First-principles data

At the GGA-PBEsol level, Ta3W2C5 (R-3m) (under +1.8% shear between [1-100] and [11-20]) shows a mean distance to the nearest neighbour of 2.181 Å, a shortest distance from C to its first shell of neighbours of 2.153 Å and a longest distance from C to its first shell of neighbours of 2.231 Å.
At the PET-OMat-S (machine-learned potential) level, Fe2Co2Ni3 (I4mm) shows a shear modulus (Hill average) of 76.57 GPa, a Young's modulus (Hill average) of 197.6 GPa, an elastic constant C11 of 298.6 GPa, an elastic constant C12 of 44.72 GPa, an elastic constant C13 of 124.5 GPa and an elastic constant C33 of 230.4 GPa.
According to MACE-MPA-0 (machine-learned potential), VNb2TaO8 (P2/m) has a lowest optical phonon at the zone centre (negative if imaginary) of 48.74 cm⁻¹.
At the GFN1-xTB (tight binding) level, B5N2P3 (Imm2) ((010) biaxial strain, ε = +1%) shows an energy relative to the unstrained cell of 3.007 meV/atom and a mean in-plane stress, positive in tension of 5.072 GPa.
According to GGA-PBEsol, a 2D sheet of Mn4Se3Te (+1.5% uniaxial strain along the shortest lattice vector) has a magnetic moment of 0.7 μB per atom.
According to GGA-PBEsol, Ba2SrHf3O9 (P-3m1) has a formation energy of -3.5 eV per atom.
According to r²SCAN, GeSn2N4 (P21/m) (under uniaxial strain of +3% in the [001] direction) has a volume of 15 Å³ per atom.
Measurements on unstrained Li3PO4 (Pnma) find a volume of 9.89 Å³/atom (diffraction). According to MACE-MPA-0 (machine-learned potential), γ-lithium phosphate ((001) biaxial strain, ε = -2%) has a volume of 10 Å³ per atom.
According to GGA-PBEsol, LaAlSc2O6 (R32) (cell parameters taken from LaSbSc2O6) has a mean distance to the nearest neighbour of 1.996 Å and a mean distance from the Al site to its 3 nearest neighbours of 1.841 Å.
According to HSE06@PBE, HfZrBr8 (P2) has a calculated smallest direct gap of 4.254 eV.
According to vdW-DF-cx, Mg2PI (R3m) has a shear modulus (Hill average) of 8.49 GPa, a Young's modulus (Hill average) of 23.04 GPa, an elastic constant C11 of 60.70 GPa, an elastic constant C12 of 32.44 GPa and an elastic constant C13 of 9.82 GPa.
According to PBE0@PBE, BeZnO2 (P3m1) ((0001) biaxial strain, ε = -1.5%) has a calculated smallest direct gap of 4.614 eV.
According to WC, TiAg (Pm-3m) (cell parameters taken from LuAg) has a bulk modulus of 26 GPa.
At the rSCAN level, Cu2ScGaO4 (P-3m1) shows a calculated smallest direct gap of 1.827 eV.
At the r²SCAN level, RbNaH2O2 (Pm) shows a formation energy of -1.4 eV per atom.
At the LAK level, CaMgNH (C2) (remark: doubtful: it includes the strain energy of another functional's geometry) shows a formation energy of -0.8 eV per atom.
According to DFT-LDA, TiTaGe2Si2 (F222) ((001) biaxial strain, ε = +1.6%) has a longest distance from Ta to its first shell of neighbours of 2.852 Å and a strain normal to the (001) plane of -0.749 %.
According to PET-OMat-S (machine-learned potential), LuScO3 (lutetium scandate) (R3m) (remark: without LO-TO splitting) has a highest zone-center phonon of 607 cm⁻¹.
At the DFT-LDA level, AlBN2 (P3m1) (-2% biaxial strain in the (0001) plane) shows a calculated smallest direct gap of 5.127 eV.
At the GGA-PBEsol level, TiHfCO (R3m) shows a formation energy of -1.9 eV per atom.
At the MACE-MPA-0+D3(BJ) (machine-learned potential) level, HfPtS4 (P2/m) shows a volume of 20 Å³ per atom.
According to r²SCANh, ScAuSTe (Pmm2) has a calculated band gap of 0.8 eV.
Measurements on Fe3Pt (Pm-3m) find a saturation moment per atom of 2.24 μB (Cu3Au type, 0 K, ordered state). At the GGA-PBE level, L12 Fe3Pt (Pm-3m) shows a magnetic moment of 2.1 μB per atom.
At the SevenNet-l3i5 (machine-learned potential) level, HgAlInO2Se2 (C2) shows a volume of 23 Å³ per atom.
According to GGA-PBE, InAl2PAs2 (Imm2) has a volume of 24 Å³ per atom.
At the r²SCAN level, Sr2ZrSnO6 (I4/m) ((001) biaxial strain, ε = -0.75%) shows a lattice constant a of 5.699 Å, a lattice constant c of 8.315 Å, a density of 5.916 g/cm³, a mean distance to the nearest neighbour of 2.167 Å, a shortest distance from O to its first shell of neighbours of 2.047 Å and a longest distance from O to its first shell of neighbours of 2.089 Å.
At the GGA-PBEsol level, PtCu2Al (R-3m) (cell parameters taken from NiCu2Al) shows a mean distance to the nearest neighbour of 2.491 Å and a mean distance from the Pt site to its 12 nearest neighbours of 2.602 Å.
According to GGA-PBE, TiBiFe2O6 (R3) (-2.25% uniaxial strain along [0001]) (remark: not the ground state) has a magnetic moment of 0.9 μB per atom.
As measured, unstrained CdTe (F-43m) has a highest zone-centre phonon of 141 cm⁻¹ (Raman scattering). At the PET-OMat-S+D3(BJ) (machine-learned potential) level, CdTe (cadmium telluride) (under uniaxial strain of +1.2% in the [001] direction) (remark: without LO-TO splitting) shows a highest zone-center phonon of 141 cm⁻¹.
At the GGA-PBE level, RuRh (P2/m) shows a density of states at the Fermi level of 1.092 states/eV per atom.
When unstrained GaN (F-43m) is measured, the highest zone-centre phonon is 552 cm⁻¹. According to MACE-MPA-0 (machine-learned potential), zinc blende gallium nitride (under uniaxial strain of +1% in the [111] direction) (remark: without LO-TO splitting) has a highest zone-center phonon of 495 cm⁻¹.
At the rev-vdW-DF2 level, GeSnO2 (P4mm) shows a volume of 16 Å³ per atom.